The (100) facet of Pb2SSe2Sn in No. 44 (8.5 Å thick film) was studied in MS-PBEl (remark: doubtful: it includes the strain energy of another functional's geometry), where its surface formation energy equals 0.16 J/m².
Within MACE-MPA-0 (machine-learned potential), AsBrMgTe2 in No. 12 is found to have a Hill shear modulus of 8.97 GPa, a Young's modulus (Voigt–Reuss–Hill average) of 22.25 GPa, a frequency of the highest optical mode at Γ in the computed cell of 252.4 cm⁻¹, a polycrystalline Poisson's ratio ν (Hill average) of 0.241, a longitudinal wave speed cL in a polycrystal of 2.455 km/s and a S-wave velocity of the polycrystalline material of 1.434 km/s.
Within optB88-vdW, V_Sc⁰ (site 1 of 2) in N8Sc7Y in No. 225 (32 atoms/cell) (remark: doubtful) is found to have a theoretical widest band gap in the vicinity of the Fermi level of 0.264 eV.
Nb substituting for Ag in chalcopyrite AgGaS2 in I-42d (1 in 8) was studied in PBEsol+DMFT, where its long-time d-shell moment in the paramagnet (maximum over sites) equals 0.911 μ_B and its max. instantaneous d moment equals 1.801 μ_B.
Within r2SCAN+D3(BJ), Cd4HgSe2Te3 in No. 160 is found to have a theoretical band gap of 0.33 eV.
Al_Co⁰ in Al8Co4Sc in No. 139 (26 atoms/cell) was studied in DFT (LDA), where its density of states within about 0.4 eV of the Fermi energy equals 0.569 states/eV per atom.
A two-dimensional crystal of OPb in No. 62 (2-layer) was studied in BEEF-vdW (remark: doubtful), where its electron effective mass equals 0.31 m_0.
Within DFT-HSE06, Pb3SSe5Sn2 in No. 12 is found to have a theoretical band gap of 0.00 eV.
Ga2O4V in No. 74 was studied in DFT-HSE06, where its density of states within about 0.4 eV of the Fermi energy equals 0.055 states/eV per atom and its maximum local spin moment equals 2.322 μ_B.
Within optPBE-vdW, the (100) facet of La2MgO6Si in No. 87 (10.7 Å thick film) (remark: doubtful: it includes the strain energy of another functional's geometry) is found to have a surface formation energy of 1.30 J/m².
Within DFT-r2SCAN, P substituting for Ti in Ruddlesden–Popper Sr3Ti2O7 in I4/mmm (1 in 8) (remark: doubtful: the moment doesn't fit the electron count, so bands are partly filled on this k-mesh) is found to have a theoretical widest band gap in the vicinity of the Fermi level of 2.356 eV and a theoretical occupied-unoccupied gap of 0.000 eV. Experimentally, undoped Sr3Ti2O7 (layered perovskite, I4/mmm) has a band gap of 3.2 eV.
Within DFT-PBEsol, the (100) facet of Ni2Pd5 in No. 139 (4.0 Å thick film) is found to have a workfunction of 4.75 eV.
Within OFR2, AlCuGaLaPt4 in No. 10 (remark: doubtful: it includes the strain energy of another functional's geometry) is found to have a LaPt4CuAl2–LaPt4CuGa2 mixing energy (R-3m endmembers as reference) of -0.894 meV/atom.
Within SCAN, Se_Si (site 1 of 2) in α-N4Si3 (site fraction 1/12) is found to have a theoretical widest band gap in the vicinity of the Fermi level of 2.791 eV and a theoretical occupied-unoccupied gap of 2.791 eV. In the lab, undoped N4Si3 (P31c) shows an optical gap of 5.6 eV (powder, diffuse reflectance edge).
Within EV93, Mo_Zn in NTi2Zn MAX phase (site fraction 1/8) is found to have a density of states within about 0.4 eV of the Fermi energy of 0.624 states/eV per atom.
Zr_W in MgRh2W in No. 123 (site fraction 1/8) was studied in DFT-PBEsol, where its ΔE_sub equals -1.02 eV.